HfPdGa (P-62c): calculated and measured properties

Volume: calculated: GGA-PBE 17.42 Å³/atom; r²SCAN 17.04 Å³/atom | measured: 16.99 Å³/atom (293 K, diffraction)
Lattice constant a: calculated: r²SCAN 7.16 Å | measured: 7.157 Å (293 K, diffraction)
Lattice constant c: calculated: r²SCAN 6.908 Å | measured: 6.894 Å (X-ray diffraction)